Calculated properties

The (11-20) surface plane of ilmenite-type TiZnO₃ in No. 148 (10.1 Å slab) was studied in SevenNet-0 (machine-learned potential), where its surface energy γ equals 0.96 J/m².
The (110) surface plane of ordered Sc₀.₅In₀.₅N in No. 123 (6.8 Å slab) was studied in PBEsol, where its surface energy γ equals 1.06 J/m².
Within HSE06@PBE, the (100) surface plane of AlIn₂Sb₃ in No. 119 (9.1 Å slab) is found to have a calculated minimum direct energy gap of 1.367 eV.
A neutral S vacancy (site 3 of 4) in TaW2MoS8 in P-6m2 (36-atom cell, from the pure elements) was studied in SevenNet-l3i5 (machine-learned potential) (remark: doubtful: it includes the strain energy of another functional's geometry), where its defect formation enthalpy ΔHf equals 2.64 eV.
Within PBEsol, a neutral copper interstitial (Cuᵢ) in B4 MgO (supercell size: 36 atoms) is found to have a calculated largest gap near EF of 1.467 eV and a calculated occupied-unoccupied gap of 0.000 eV. In the lab, undoped MgO (rock-salt, Fm-3m) shows a band gap of 8.0 eV (approximate value).
Within PBEsol, a sheet of HfPtS4 in P2/m (1 layer) is found to have a CBM depth below vacuum of 5.26 eV.
Within PBE+D3(BJ), bismuth incorporated on the tellurium sublattice (Bi(Te)) in ordered InTe₀.₂₅Se₀.₂₅S₀.₅ in No. 156 (ε_biaxial = -1.5%, strain plane (0001) in the ordered-cell basis, doping level 1/4) (remark: doubtful: the moment doesn't fit the electron count, so bands are partly filled on this k-mesh) is found to have a total magnetic moment per cell of 0.673 μ_B and a highest spin moment of any atom of 0.149 μ_B.
Within r2SCAN, ZrHfPbBaO₆ in No. 47 is found to have a calculated bandgap energy of 3.93 eV.
The (001) surface of rutile TiO2 in P42/mnm (4.4 Å film) was studied in PBEsol, where its ionization potential equals 5.39 eV. Experiment gives it an ionisation energy of 7.36 eV (single crystal, (001) face, photoelectron spectroscopy).
Within PBE+D3(BJ), an ultrathin sheet of ordered GaTe₀.₅Se₀.₅ in No. 186 (N = 3 layers) is found to have an energy of cleavage of 0.32 J/m².
Within r2SCAN, lead incorporated on the antimony sublattice (Pb(Sb)) in pyrite-type PtSb₂ in No. 205 (dopant: Pb, 6.25%) is found to have a D(E) averaged from about 0.4 eV below to about 0.4 eV above EF of 0.233 states/eV per atom.
Within HSE06@PBE, the (100) surface plane of alpha-CsHF₂ in No. 140 (9.2 Å slab) is found to have a calculated minimum direct energy gap of 8.340 eV.
Fe₂O₃ in No. 167 was studied in LDA, where its magnetization M equals 0.40 μ_B/atom. As measured, Fe2O3 (R-3c) has a saturation moment per atom of 0.002 μB (α (hematite), in a saturating field, along perpendicular to [111], weak ferromagnetic moment of canted antiferromagnet).
Within WC, tin incorporated on the antimony sublattice (Sn(Sb)) in SbFeO₃ in No. 161 (site fraction 1/6) (remark: doubtful) is found to have a total magnetic moment per cell of 0.121 μ_B and a highest spin moment of any atom of 3.547 μ_B.
Within PBEsol, Rh substituting for Ir in IrO2 in P42/mnm (1 in 8) is found to have a lattice constant a of 4.484 angstrom, a length of lattice vector c of 3.153 angstrom, a doped-site bond distance d_avg, averaged over the 6 nearest neighbours of 1.981 angstrom and a relative change in volume per atom of -0.394 %.
Within SevenNet-0 (machine-learned potential), Na2LiAg2F5 in Imm2 (remark: doubtful: the cell and its end members may not have kept one structure) is found to have a Na₃Ag₂F₅–Li₃Ag₂F₅ mixing energy (Immm endmembers as reference) of 3.709 meV/atom.